Simulation summary

| crystal | symmetry | case | expt. | functional | remark | computed electronic band gap [eV] |
|---|---|---|---|---|---|---|
| Mg2SnSiN4 | Cm | 1 + 1 superlattice | - | HSE06 hybrid DFT | - | 2.6 |
| ZrS2 | R-3m | - | ZrS2 (P-3m1): band gap = 1.82 eV | r2SCAN meta-GGA | - | 1.1 |
| Sc4AuAg2Cd | R-3m | - | - | AM05 | - | 0.0 |
| ZrSnPt2S2Se6 | Pm | m/n superlattice, m = 1, n = 1 | - | HSE12s | - | 1.0 |
| CaLaTeSe | P4mm | m/n superlattice, m = 4, n = 4 | - | HSE06 hybrid DFT | - | 0.0 |
| SrPtSnSiGe | P4mm | m/n superlattice, m = 2, n = 2 | - | HSEsol | - | 0.0 |
| ordered InSe0.5S0.5 | P4/mmm | m/n superlattice, m = 1, n = 1 | - | HSE06 hybrid DFT | - | 0.0 |
| TaMnO2F4 | P4/mmm | m/n superlattice, m = 1, n = 1 | - | HSE06 hybrid DFT | - | 0.0 |
| Cu5Au5Sn2 | P2 | m/n superlattice, m = 1, n = 1 | - | DFT-LDA | - | 0.0 |
| Al2Si2SbP | Pm | m/n superlattice, m = 1, n = 1 | - | HSE12 | - | 1.2 |
| V2FeRu | Pmmm | m/n superlattice, m = 3, n = 3 | - | TM | - | 0.0 |
| In3Ga3P4As2 | C222 | 2 + 2 superlattice | - | evGW@r²SCAN | - | 1.5 |
| VZnAl2 | I-4m2 | - | - | vdW-DF | - | 0.0 |
| TaNbS | P4mm | m/n superlattice, m = 1, n = 1 | - | DFT-LDA | - | 0.0 |
| SrCaPb | Pnma | - | - | HSE06 hybrid DFT | - | 0.7 |
| BaSrCa4SeTe5 | C2/m | m/n superlattice, m = 2, n = 2 | - | HSE06 hybrid DFT | - | 2.3 |
| FeRuP2 | Imm2 | - | - | HSE06 hybrid DFT | doubtful: it relaxed to a cell whose proportions differ from the given one's by over 8% | 0.0 |
| Nb2Pd3Pt3 | Pmmn | 2 + 2 superlattice | - | HSE06 hybrid DFT | - | 0.0 |
| MgSiAsP | I212121 | 1 + 1 superlattice | - | r²SCANh | - | 2.0 |
| Lu2NbVCo8 | P-4m2 | m/n superlattice, m = 1, n = 1 | - | DFT (PBEsol) | - | 0.0 |
| LaYAs2Te2 | Pmc21 | m/n superlattice, m = 1, n = 1 | - | r2SCAN meta-GGA | - | 0.0 |
| MgPtAl | P63/mmc | - | - | HSE06 hybrid DFT | - | 0.0 |
| Na2SrCaSb2 | P-4m2 | m/n superlattice, m = 4, n = 4 | - | HSE06 hybrid DFT | - | 2.1 |
| ordered ZnSe0.5S0.5 | P4/mmm | m/n superlattice, m = 1, n = 1 | - | DFT (PBEsol) | - | 0.0 |
| HfAuGeSi | P4/nmm | - | - | DFT-LDA | - | 0.0 |
| LaFI2 | - | two-dimensional crystal | - | DFT-LDA | - | 2.8 |
| Ti3Pb | Pm-3n | - | - | DFT (PBEsol) | - | 0.0 |
| LaCoGe2Si | I4mm | - | - | HISS+SOC | - | 0.0 |
| CaIrO3 | Cmcm | - | band gap = 0.34 eV (post-perovskite, resistivity) | HSE06 hybrid DFT | - | 0.0 |
| InSnBi | P3m1 | - | - | r2SCAN meta-GGA | - | 0.0 |
| Hf2Zr4Pt3Rh3 | Pmmn | 2 + 2 superlattice | - | r2SCAN meta-GGA | - | 0.0 |
| Sn2Cd2SeSTe2 | Pm | - | - | r²SCAN+rVV10 | - | 0.0 |